DFT results

Crystal & Space group & System & Method & Atomic volume [A^3/atom] & experiment \\
\hline
trigonal Na2PdC2 & #164 & (0001) biaxial strain, ε = +1% & DFT (PBE) & 19 & - \\
monoclinic NiAgCu4 & #6 & - & DFT (PBE) & 13 & - \\
tetragonal YScAlN3 & #107 & - & CHGNet 0.3.0+D3(BJ) (machine-learned potential) & 12 & - \\
hexagonal Laves phase YOs2 & - & (0001) biaxial strain, ε = -4.5% & PET-OMAD-S (machine-learned potential) & 17 & - \\
monoclinic SnSi2O6 & #5 & - & PW91 & 15 & - \\
rhombohedral AlBNSb & #160 & - & DFT (PBEsol) & 14 & - \\
trigonal ordered ZnS0.5Se0.5 & #156 & - & r2SCAN meta-GGA & 21 & - \\
monoclinic AgCuIn2Se4 & #5 & - & DFT (PBE) & 27 & - \\
cubic antiperovskite Sr3PbO & - & - & vdW-DF-cx & 27 & volume 27.32 Å³/atom (diffraction) \\
In3GaAl2N6 & Cm & -1% uniaxial strain along [100] & PET-OMat-S (machine-learned potential) & 13 & - \\
tetragonal HfSnGe2O8 & #82 & -0.8% strain applied along the [001] axis & SevenNet-l3i5 (machine-learned potential) & 11 & - \\
NaCl-type scandium arsenide & - & - & RPBE & 21 & volume 20.39 Å³/atom (diffraction) \\
antifluorite Li2S & Fm-3m & - & DFT (PBEsol) & 15 & volume 15.62 Å³/atom (diffraction) \\
tetragonal scandium niobate & #115 & - & r2SCAN+D3(BJ)-ATM & 10 & - \\
trigonal Zr2GeO6 & #164 & - & MACE-MPA-0 (machine-learned potential) & 11 & - \\
CSn2SiO8 & P3m1 & - & SevenNet-0 (machine-learned potential) & 21 & - \\
SrFe2PbO6 & P4/mmm & at 2 GPa & MACE-MPA-0 (machine-learned potential) & 12 & - \\
Ag5FCl4 & I4/mmm & +2% biaxial strain in the (100) plane & DFT (PBEsol) & 21 & - \\
spinel cadmium indate & - & - & DFT (PBE) & 14 & volume 13.75 Å³/atom (diffraction) \\
orthorhombic In4AlN4As & #44 & - & rev-vdW-DF2 & 17 & - \\
orthorhombic lanthanum tritelluride & #63 & - & DFT-LDA & 31 & - \\
monoclinic GeC3O8 & #5 & - & DFT (PBEsol) & 9 & - \\
orthorhombic InAlPAs & #25 & - & PW91 & 25 & - \\
trigonal ordered ZnSe0.5Te0.5 & #156 & (11-20) biaxial strain, ε = +0.75% & PET-OMat-S (machine-learned potential) & 27 & - \\